Calculated properties

| Formula | Space group | System | Method | Remark | Result | expt. |
|---|---|---|---|---|---|---|
| Ti3RhMn2 | P4/mmm | - | DFT (PBEsol) | - | density of states within about 0.4 eV of the Fermi level 0.732 states/eV per atom; spin polarisation near the Fermi level -14.11 %; highest zone-centre vibration of the computed cell 337.8 cm⁻¹; largest spin moment on one atom 0.258 μB | - |
| BaLiCuSi (barium lithium copper silicide) | #160 | - | PET-MAD-S 1.6 (machine-learned potential) | - | elastic constant C44 11.71 GPa; Poisson's ratio (Hill average) 0.261; longitudinal speed of sound in a polycrystal 4.022 km/s; transverse speed of sound in a polycrystal 2.288 km/s; elastic Debye temperature 269.3 K | - |
| Ti$_6$In$_2$O (titanium indium oxide) | #123 | - | rev-vdW-DF2 | doubtful: it includes the strain energy of another functional's geometry | formation energy -0.8 eV per atom | - |
| InSbS | #11 | - | HSE06 hybrid DFT | - | calculated smallest direct gap 1.833 eV | - |
| Pt$_3$GeSe$_4$Te$_4$ | #8 | - | r2SCAN+rVV10 | doubtful: the cell and its end members may not have kept one structure | energy of mixing from PtSeTe and GeSeTe in the P21/m structure -11.50 meV/atom | - |
| Mg2Pd3Sb | P-3m1 | - | HSEsol | - | density of states within about 0.2 eV of the Fermi level 0.293 states/eV per atom | - |
| Ta$_3$W$_3$Li$_4$ intermetallic | #38 | - | r2SCAN+D3(BJ) | - | density of states within about 0.4 eV of the Fermi level 0.751 states/eV per atom | - |
| InPS$_3$Se | #1 | - | N12 | - | bulk modulus 16 GPa | - |
| BaAuIn3 | I4mm | +2% biaxial strain in the (110) plane | DFT (PBEsol) | - | lowest optical phonon at the zone centre (negative if imaginary) 44.65 cm⁻¹ | - |
| TiRhSn intermetallic | #194 | - | OFR2 | - | formation energy -0.6 eV per atom | - |
| YZn$_2$Al$_2$ intermetallic | #139 | - | MS-PBEl | doubtful: it includes the strain energy of another functional's geometry | formation energy -0.4 eV per atom | - |
| Nb$_2$Li$_4$TlKS$_8$ | #6 | - | PBE0 | - | calculated band gap 4.1 eV | - |
| GaInB$_2$N$_4$ | #121 | - | r2SCAN meta-GGA | - | volume 9 Å³ per atom | - |
| LiAu$_2$Sn intermetallic | #225 | - | WC | - | formation energy -0.4 eV per atom | - |
| Ba2HgAsSb | P21/m | - | DFT (PBEsol) | - | shear modulus (Hill average) 13.52 GPa; Young's modulus (Hill average) 34.82 GPa; Poisson's ratio (Hill average) 0.288; longitudinal speed of sound in a polycrystal 2.678 km/s; transverse speed of sound in a polycrystal 1.462 km/s; elastic Debye temperature 148.0 K | - |
| Bi$_4$Rh$_4$Se$_3$S | #146 | - | DFT (PBEsol) | doubtful | static dielectric constant 42 | - |
| Ca$_2$AuBi intermetallic | #225 | - | HSE06 hybrid DFT | doubtful: the gap is so narrow that the bands may be crossed or inverted | calculated smallest direct gap 0.068 eV | - |
| L10 PdPt | #123 | - | RPA@r2SCAN | - | energy relative to the CuPt type structure 49.88 meV/atom | - |
| InAl3P3As | Pmm2 | - | DFT (PBEsol) | - | transverse speed of sound in a polycrystal 3.439 km/s; elastic Debye temperature 405.9 K | - |
| Sn$_2$WMoS$_8$ (tin tungsten molybdenum sulfide) | #156 | - | PBEsol+DMFT | - | largest lasting moment of a d shell in the paramagnet 0.000 μB; largest instantaneous moment of a d shell 1.756 μB; mass enhancement of the quasiparticles 1.046 | - |
| Sr$_3$SSe$_2$ | #164 | +1% strain applied along the [1$\bar{1}$00] axis | LAK | - | calculated smallest direct gap 3.395 eV | - |
| MgZnO$_2$ (magnesium zinc oxide) | #187 | at 4.5 GPa | r2SCAN+D3(BJ) | - | calculated smallest direct gap 2.644 eV | MgZnO2 (alloy, P63mc): band gap 4.5 eV (film) |
| Al2PSb | P3m1 | -1.5% uniaxial strain along [11-20] | PET-OMat-S (machine-learned potential) | - | mean lattice thermal conductivity at 300 K 24.91 W/(m K); lattice thermal conductivity across the c axis at 300 K 28.16 W/(m K); lattice thermal conductivity along the c axis at 300 K 18.40 W/(m K); mean lattice thermal conductivity at 300 K with a single isotope of each element 25.29 W/(m K) | - |
| TaSr$_2$NO$_3$ | #63 | - | HSE06 hybrid DFT | - | lattice constant a 12.45 Å; lattice constant b 5.780 Å; lattice constant c 5.720 Å; density 6.748 g/cm³; mean distance to the nearest neighbour 2.136 Å | - |
| ZrScPd4Zn6 | I4mm | - | HSE03 | - | calculated band gap 0.0 eV | - |
| CF$_5$NS$_2$ | #2 | - | r2SCAN+D3(BJ) | - | lattice constant a 4.756 Å; lattice constant b 7.269 Å; lattice constant c 7.807 Å; density 2.296 g/cm³; mean distance to the nearest neighbour 1.500 Å; shortest distance from N to its first shell of neighbours 1.218 Å | a = 4.851, b = 7.407, c = 7.946 Å (single crystal, low-temperature single-crystal X-ray diffraction, on the paper's own axes) |
| HfSeH$_2$ | #166 | - | rVV10 | - | bulk modulus 57 GPa | - |
| CaMgIn | P4/nmm | at 3 GPa | HSE06 hybrid DFT | - | lowest optical phonon at the zone centre (negative if imaginary) 77.44 cm⁻¹ | - |
| CrMo$_2$Co$_6$Zn$_3$ intermetallic | #65 | at the lattice parameters of CrMo$_2$Ir$_6$Zn$_3$ | r2SCAN meta-GGA | - | mean distance to the nearest neighbour 2.584 Å; mean distance from the Co site to its 12 nearest neighbours 2.708 Å | - |
| Ca$_2$PtAu intermetallic | #38 | - | HSE06 hybrid DFT | - | density of states within about 0.2 eV of the Fermi level 0.324 states/eV per atom; mean Fermi velocity 6.815 10⁵ m/s | - |
| Ba3P2O2Se6 | P-3m1 | +1.5% biaxial strain in the (0001) plane | HSE06 hybrid DFT | - | calculated smallest direct gap 2.000 eV | - |
| ZrCoSi$_2$ (zirconium cobalt silicide) | #166 | - | SG4 | - | density of states within about 0.2 eV of the Fermi level 0.558 states/eV per atom; mean Fermi velocity 4.165 10⁵ m/s; Drude plasma energy (mean over directions) 4.491 eV; Drude plasma energy (in the basal plane) 4.915 eV; Drude plasma energy (along c) 3.492 eV; resistivity times mean free path, ρλ (mean over directions) 10.98 10⁻¹⁶ Ω m² | - |